Compound	Space group	Case	expt.	Theory	Remark	Result
Cd2SiGeO6	R-3	R-3 order with 100% unlike pairs	-	HSE06	-	volume per atom 10.9 Å^3/atom
CH4N2Se	Pmc2_1	-	-	EV93	doubtful	hole eff. mass (directional harmonic avg.) 1.319 m₀
Ba3Ti2O7	Imm2	-	-	HSE06	-	calculated energy gap 3.57 eV
Cu2CdSnSe4	Pmm2	-	-	PBEsol	-	reflectivity R(λ = 589 nm) 28.89 %; n at 589 nm 2.960; optical extinction coefficient at a wavelength of 589 nm 0.983; n at 193 nm 1.804; optical extinction coefficient at a wavelength of 193 nm 2.079
K5PdAgO2	P4/mmm	-	-	MACE-MPA-0 (machine-learned potential)	-	volume per atom 30.4 Å^3/atom
Mg2NiCd	Fm-3m	constrained to the Mg2NiCu lattice	-	SCAN	-	average DOS within approximately ±0.2 eV of the Fermi level 0.332 states/eV per atom; mean Fermi speed 9.395 10⁵ m/s; largest single-site spin moment (m_max) 0.000 Bohr magnetons
WMoS2Se2	P-6m2	-	WMoS2Se2 (alloy, P63/mmc): optical gap 1.74 eV (nanostructure, UV-Vis absorbance)	PBE0	-	calculated E_g (direct) 1.668 eV
Rh3IrAl4	P4/mmm	-2% biaxial strain in the (110) plane	-	r2SCAN	-	lattice constant a 2.972 Å; cell length c 11.70 Å; density 9.786 g/cm³; average nearest-neighbor distance 2.527 Å; minimum first-shell coordination distance d_min of Al 2.523 Å; longest Al bond length in the first coordination shell 2.604 Å
RbAgSiCl6	P312	under 1 GPa	-	PBEsol	-	calculated energy gap 2.57 eV
In6NSb2PAs2	Cm	-	-	r²SCAN+SOC	-	average DOS within approximately ±0.4 eV of the Fermi level 0.115 states/eV per atom
CrRhGa	P3m1	-	-	r2SCAN	-	heat of formation -0.32 eV per atom
Cs2PdF6	Fm-3m	-	volume 20.25 Å³/atom (diffraction)	vdW-DF	-	volume per atom 20.5 Å^3/atom
Mn2Li5Ga	Pbam	constrained to the Mn2Ag5Ga lattice	-	HSE06	-	average DOS within approximately ±0.4 eV of the Fermi level 0.344 states/eV per atom; largest single-site spin moment (m_max) 4.598 Bohr magnetons
L10 CoPt	P4/mmm	-1.5% biaxial strain in the (001) plane	unstrained CoPt (P4/mmm): a = 2.691, c = 3.684 Å (diffraction); unstrained CoPt (phase not stated): density 15.7 g/cm³ (X-ray density)	PBEsol	-	lattice constant a 2.615 Å; cell length c 3.723 Å; density 16.56 g/cm³; average nearest-neighbor distance 2.615 Å; minimum first-shell coordination distance d_min of Pt 2.615 Å; longest Pt bond length in the first coordination shell 2.624 Å
Ni2In5	C2/m	-	-	PBEsol	-	average DOS within approximately ±0.2 eV of the Fermi level 0.501 states/eV per atom
Mg2ZnS2Se	Cmc21	-	-	MACE-MPA-0 (machine-learned potential)	-	volume per atom 23.5 Å^3/atom
BaSr2O3	C2/c	-	-	optPBE-vdW	doubtful: it includes the strain energy of another functional's geometry	heat of formation -2.92 eV per atom
Mn3Sn2	Pnma	+1.8% shear strain between [100] and [010]	-	PET-OMat-S (machine-learned potential)	-	total energy per atom referenced to zero strain 1.057 meV per atom; shear component of the stress tensor 1.079 GPa
In2Ga2S3Te	Pm	-	-	PET-OMat-S (machine-learned potential)	doubtful: it relaxed to a cell whose proportions differ from the given one's by over 8%	isotropic shear modulus μ (Hill approximation) 11.32 GPa; Young's modulus (Voigt–Reuss–Hill average) 27.59 GPa; ν_H 0.219; polycrystalline longitudinal sound velocity 2.652 km/s; v_t (polycrystal) 1.591 km/s; Θ_D (elastic) 173.6 K
Hg5Se4Te	R3m	(0001) biaxial strain, ε = +1.5%	-	r2SCAN	-	lattice constant a 4.502 Å; cell length c 53.60 Å; density 7.659 g/cm³; average nearest-neighbor distance 2.703 Å; minimum first-shell coordination distance d_min of Te 2.806 Å; longest Te bond length in the first coordination shell 2.849 Å
ScAuLiAl	F-43m	-	-	r2SCAN	-	density 6.981 g/cm³; average nearest-neighbor distance 2.772 Å; lattice constant a 6.403 Å; average distance from the Au site to its 8 nearest neighbors 2.772 Å
Ni2Pd2Au3In2	P1	P1 site ordering	-	SG4	-	average DOS within approximately ±0.4 eV of the Fermi level 0.548 states/eV per atom
ZrHfSnSe6	P3m1	-	-	MGGAC	-	calculated E_g (direct) 1.596 eV
Nb2Rh3	I4/mmm	-	-	PET-OMat-S (machine-learned potential)	-	volume per atom 16.1 Å^3/atom
Li3Hg2In3Se8	P-4	-	-	PET-OMat-S (machine-learned potential)	-	heat of formation -0.71 eV per atom
Cs2CrBr6	Fm-3m	uniaxially strained by +3% along [110], zero transverse strain	-	r2SCAN	-	magnetization M 0.26 μ_B/atom
V2OH2F2	C2/c	+3.6% shear strain between [010] and [001]	-	LDA	-	magnetization M 0.57 μ_B/atom
Ga2F3	C2/m	under 4 GPa	-	r2SCAN	-	volume per atom 13.3 Å^3/atom
BaAgBr6	C2/m	-	-	OFR2	-	calculated energy gap 0.00 eV
Ta3Hf4	I4/mmm	-	-	r2SCAN	-	average DOS within approximately ±0.2 eV of the Fermi level 1.616 states/eV per atom; isotropic shear modulus μ (Hill approximation) 40.01 GPa; Young's modulus (Voigt–Reuss–Hill average) 108.7 GPa; elastic stiffness coefficient c11 165.7 GPa; elastic stiffness coefficient c12 126.4 GPa; elastic stiffness coefficient c13 103.8 GPa
VMoRh10	Imm2	-	-	PBEsol	-	volume per atom 13.5 Å^3/atom
Al4SiO4	Cmc21	-	-	r²SCANh	-	calculated E_g (direct) 3.903 eV; median photon energy of the optical transitions 6.848 eV